With r2SCAN+rVV10, we obtain for SrBi₂O₄ (C2/m) a calculated VBM–CBM gap of 3.07 eV.
With DFT-HSE06, we obtain for MgNb₂Ni₃ (P4/mmm) (biaxial ε∥ = +1.6%, (001) plane) a calculated VBM–CBM gap of 0.00 eV.
With DFT-HSE06, we obtain for Mg₂TaCu (I4/mmm) a V/N of 17.2 Å3/atom.
With rSCAN, we obtain for CdBeSe2 (I-42d) a calculated Eg (direct) of 2.284 eV.
Calculations on Ti₃AlC (Pm3̄m) (+2.25% [110] uniaxial strain, lateral dimensions fixed) with SevenNet-l3i5 (machine-learned potential) (remark: without LO-TO splitting) yield an ω_max(Γ) of 585 cm-1.
With DFT-r2SCAN, we obtain for HfVF₆ (Fm3̄m) a V/N of 16.8 Å3/atom. As measured, it has a volume of 16.25 Å³/atom (diffraction).
With DFT-r2SCAN, we obtain for MgCd2S3 (P-3m1) (+1.5% biaxial strain in the (0001) plane) (remark: doubtful: two programs disagree under PBEsol) an extraordinary minus ordinary refractive index of -0.025.
Calculations on Au₃Pd (P6₃/mmc) with DFT-HSE06 yield a heat of formation of -0.10 eV atom⁻¹. Measurements on Au3Pd (alloy, Fm-3m) find a formation enthalpy of -32 kJ/mol (298 K, direct reaction calorimetry).
Calculations on NaRa₂O₆Cl (Fm3̄m) with TM yield a V/N of 13.8 Å3/atom.
With N12, we obtain for Au₂Al (P2₁/m) an electronic density of states near the Fermi level (within about 0.2 eV) of 0.217 states/eV per atom.
With QSGW, we obtain for NaLiSnF₆ (P312) (constrained to the NaLiTiF₆ lattice) a calculated Eg (direct) of 11.93 eV.
Calculations on Cd₂Ge₂AsP₃ (C2) ([100] axis strained uniaxially by +2%) with r2SCAN+rVV10 yield a V/N of 23.0 Å3/atom.